DFT results

Task: estimate the B3LYP result for indium tribromide (#12) (remark: it relaxed far from the starting structure).
Answer: formation energy -0.95 eV per atom
Experiment gives it a formation enthalpy of -428.9 kJ/mol (298 K).

Task: estimate the r2SCAN result for FeSi-type chromium monosilicide.
Answer: formation energy -0.17 eV per atom
When it is measured, the formation enthalpy is -53.3 kJ/mol (298 K, Knudsen effusion mass spectrometry).

Q: What does HSE06 give for Sr-åkermanite (distrontium magnesium disilicate)?
A: The formation energy is -3.10 eV per atom.
Measurements on Sr2MgSi2O7 (P-421m) find a formation enthalpy of -921.74 kcal/mol (298 K).

Task: estimate the r²SCAN+D3 result for rock-salt barium monoxide.
Answer: formation energy -2.82 eV per atom
Measurements on BaO (Fm-3m) find a formation enthalpy of -548 kJ/mol (quoted experimental value).